First-principles data

Within HSE06@PBE, a neutral N interstitial in β-Si3N4 (P63/m) (28-atom cell) (remark: doubtful) is found to have a computed largest spacing between adjacent energy levels near the Fermi level of 2.212 eV. As measured, undoped Si3N4 (amorphous) has a band gap of 5.0 eV (approximate value). The (110) surface of RuCuAl (F-43m) (film thickness 7.9 Å) was studied in r²SCAN, where its mean nearest-neighbor separation equals 2.432 Å, its vertical distance between the film's topmost and bottommost nuclei equals 6.601 Å and its minimum nearest-neighbour distance equals 2.375 Å. Within PBEsol, the (010) surface of W2MoGeSi5 (Cm) (film thickness 4.6 Å) is found to have a DOS within ~0.2 eV of E_F of 0.530 states/eV per atom. Within LDA, the (001) surface of cubic ZrN (film thickness 6.8 Å) is found to have a WF of 2.60 eV. Experiment gives ZrN (Fm-3m) a work function of 3.9 eV. The (11-20) surface of PbSiGe2 (R3m) (film thickness 6.3 Å) was studied in LDA (remark: doubtful: it includes the strain energy of another functional's geometry), where its surface energy equals 0.86 J/m2. Within PBE, a thin (110)-oriented layer of WO2 (~10 Å thick, outermost O replaced by Se) is found to have a DOS within ~0.2 eV of E_F of 0.406 states/eV per atom. Within r²SCAN, the point defect N_C (site 1 of 6) in TaSiC2 (P3m1) (1/24 substitution) is found to have a length of lattice vector a of 3.206 Å, a length of lattice vector c of 16.37 Å, an average nearest-neighbor distance at the 4-coordinate dopant site of 1.970 Å and a volume change per atom of -0.455 %. Within revPBE+D3(BJ), the point defect Bi_Pb in Ca2Au2Pb (P4/mbm) (1/6 substitution) (remark: doubtful: it includes the strain energy of another functional's geometry) is found to have a substitution energy of -0.40 eV. Within PBEsol, the (010) surface of AgCuS (Cmcm) (film thickness 13.5 Å) is found to have a VBM depth below vacuum of 4.84 eV. The (001) surface of α-cristobalite GeO2 (P41212) (14.4 Å film) was studied in SCAN, where its computed VBM–CBM gap equals 2.68 eV. Experimentally, bulk GeO2 (amorphous) has an optical gap of 5.6 eV (absorption edge, fused glass). Within PBEsol, the point defect Ga_i[0] in GaAl4As4Sb (R3m) (40-atom supercell, referenced to the pure elements) is found to have a formation energy E_f of 1.90 eV. A 2D sheet of InTe (R3m) (2 layers thick) was studied in PBEsol+D3(BJ), where its computed VBM–CBM gap equals 0.99 eV. Measurements on InTe (P63/mmc) find a band gap of 2.1 eV (film, 1 layer, scanning tunnelling spectroscopy). Within PET-OMAD-S+D3(BJ) (machine-learned potential), Bi2Sb6SeSTe10 (Pm) is found to have a bulk modulus B of 48 GPa. The (10-10) surface of Li5Mg (P-62m) (film thickness 13.7 Å) was studied in PBE, where its WF equals 2.97 eV. A sheet of SnSb2Se2Te2 (R3m) (2 layers) was studied in PBE+D3(BJ), where its mean nearest-neighbor separation equals 2.930 Å, its out-of-plane distance between the outermost atoms equals 23.93 Å and its mean spacing of neighbouring layers equals 13.35 Å. The (11-20) surface of 4H-ZnS (P63mc) (film thickness 3.8 Å) was studied in PBEsol, where its VBM depth below vacuum equals 6.20 eV. As measured, ZnS (phase not stated) has an ionisation energy of 7.6 eV.